First-principles data

With r2SCAN, we obtain for tetragonal Rh4InSn6 (001) in #121 (4.8-Å-thick slab) a DOS near EF (about ±0.2 eV) of 0.483 states/eV per atom.
With HISS, we obtain for tetragonal Hf5Co4Zn (110) in #123 (8.9-Å-thick slab) (remark: doubtful: it includes the strain energy of another functional's geometry) a surface energy per unit area of 2.35 J m⁻².
With r2SCAN, we obtain for tetragonal Zr2Rh2Au (100) in #127 (3.7-Å-thick slab) a DOS near EF (about ±0.2 eV) of 1.264 states/eV per atom.
In experiments on CoPt3 (Pm-3m), the ordered moment is 1.64 μB (for Co, polarized neutron diffraction). With r²SCAN+rVV10, we obtain for cubic CoPt3 in #221 a DOS near EF (about ±0.4 eV) of 0.788 states/eV per atom, an electron spin polarization in an energy window around EF of -19.01 % and a maximum spin magnetic moment on a single atom of 2.280 μB.
With r2SCAN, we obtain for monoclinic BaZn2Al2Ga3 in #8 a density of 5.520 g/cm^3, a mean nearest-neighbour (NN) spacing of 2.669 Å, a lattice parameter a of 12.50 Å, a b-axis length of 4.289 Å, a c of 7.200 Å and a conventional unit-cell parameter β of 124.1 deg.
Calculations on rhombohedral TaTi3V6Cu2 in #160 with HSE06 yield a calculated band gap of 0.00 eV.
Calculations on orthorhombic V5Ru6Zn in #65 with PBEsol (remark: without LO-TO splitting) yield a maximum zone-center phonon frequency (no LO-TO splitting) of 293 cm^-1.
Calculations on a cobalt-on-rhodium substitution (next to 3 Ir and 9 Rh) in rhombohedral IrRh4 in #166 (site fraction 1/28) with PBEsol yield a DOS near EF (about ±0.4 eV) of 1.262 states/eV per atom, an electron spin polarization in an energy window around EF of 0.58 %, a net spin magnetic moment per cell of 1.675 μB and a maximum spin magnetic moment on a single atom of 1.460 μB.
Calculations on Sr2Cd11C13N26 in P-1 (close pair) with PBEsol yield a pair interaction energy E_int (negative values indicate attraction) of 0.028 eV.
With mTASK, we obtain for a silver-on-tungsten substitution (5-fold site) in triclinic La2W2O9 (site fraction 1/4) a net spin magnetic moment per cell of 1 μB and a maximum spin magnetic moment on a single atom of 0.777 μB.
Calculations on orthorhombic Fe3PtPd2 (110) in #47 (4.3-Å-thick slab) with PBEsol yield a surface energy per unit area of 1.98 J m⁻².
With BEEF-vdW, we obtain for tetragonal WPt4Cu3 (100) in #139 (3.9-Å-thick slab) a DOS near EF (about ±0.2 eV) of 0.794 states/eV per atom.
With HSE06, we obtain for monoclinic TiCr2TeS5 in #8 a magnetic moment of 0.54 Bohr magnetons per atom.
Calculations on trigonal ordered In0.75Al0.25As (11-20) in #156 (10.5-Å-thick slab) with HSE06 yield a calculated min. direct gap of 1.649 eV.
Calculations on cubic MnCoPtGa in #216 with PBEsol yield a Debye temperature (elastic) of 344.7 K.
Calculations on Pd substituting for Cu (next to 6 Co and 6 Cu) in Co3Cu5 in R-3m (20% Pd) with LDA yield a DOS near EF (about ±0.4 eV) of 0.921 states/eV per atom, an electron spin polarization in an energy window around EF of -58.65 %, a net spin magnetic moment per cell of 5.149 μB and a maximum spin magnetic moment on a single atom of 1.654 μB.
Calculations on a neutral rubidium vacancy in trigonal Rb2RhF6 in #164 (27-site supercell, all Δμ = 0 relative to the elemental phases) with r2SCAN yield a defect formation enthalpy ΔHf of 5.73 eV.
With r²SCAN+D3(BJ)-ATM+SOC, we obtain for tetragonal Mg2HgZnS4 (100) in #121 (8.5-Å-thick slab) (remark: doubtful: it includes the strain energy of another functional's geometry) a surface energy per unit area of 1.18 J m⁻².
With WC, we obtain for an aluminum-on-silicon substitution (4-fold site) in rhombohedral RuPdSi4 in #166 (25% Al substitution) a DOS near EF (about ±0.4 eV) of 0.495 states/eV per atom.
With BEEF-vdW, we obtain for the (11-20) surface of InAlTe2 in R3m (10.1 Å film) an ionization energy of 4.92 eV.
Calculations on triclinic Pt4CoNi3Ga4 in #2 with PBEsol yield a formation energy per atom of -0.45 eV/atom.
Calculations on Hf substituting for Ta in MgTaRu2 in Fm-3m (25% Hf) with r2SCAN yield a lattice parameter a of 6.248 Å, an average nearest-neighbor distance at the 8-coordinate dopant site of 2.737 Å and a ΔV/V (per-atom volumes) of 1.121 %.
With r2SCAN, we obtain for NbPd3 in P63/mmc a DOS near EF (about ±0.4 eV) of 0.521 states/eV per atom, a shear modulus (VRH average) of 86.35 GPa, a VRH-averaged elastic modulus E of 228.3 GPa, a c11 of 366.3 GPa, a c12 of 152.7 GPa and a c13 of 134.4 GPa.
With r2SCAN, we obtain for monoclinic Lu2Ge2O7 in #12 an incompressibility of 138 GPa.
Calculations on an indium-on-zinc substitution (next to 1 Pd and 9 Zn) in triclinic LaPdZn11 in #2 (site fraction 1/22) with HSE06 yield a DOS near EF (about ±0.4 eV) of 0.273 states/eV per atom.
With PBEsol, we obtain for monoclinic Ta6WC7 (100) in #12 (9.8-Å-thick slab) a work function Φ of 3.90 eV.
With HSE06, we obtain for trigonal PtB (11-20) in #164 (9.2-Å-thick slab) a work function Φ of 5.12 eV.
With r2SCAN, we obtain for a copper-on-palladium substitution in tetragonal PdTeI in #131 (site fraction 1/8) a DOS near EF (about ±0.4 eV) of 0.439 states/eV per atom.
Calculations on an aluminum-on-mercury substitution (4-fold site) in tetragonal Cs5Hg19 in #87 (site fraction 1/19) with r2SCAN yield a ΔE_sub of 0.97 eV.
With r2SCAN, we obtain for hexagonal Ni3C (11-20) in #182 (6.8-Å-thick slab) a work function Φ of 4.57 eV.
Calculations on a neutral Au vacancy in La2AuAl7 in P4mm (40-atom cell, from the pure elements) with SevenNet-0 (machine-learned potential) yield a defect formation enthalpy ΔHf of 1.96 eV.
Calculations on an aluminum-on-cobalt substitution in tetragonal Cr2Co in #139 (site fraction 1/9) with LDA yield a DOS near EF (about ±0.4 eV) of 1.034 states/eV per atom.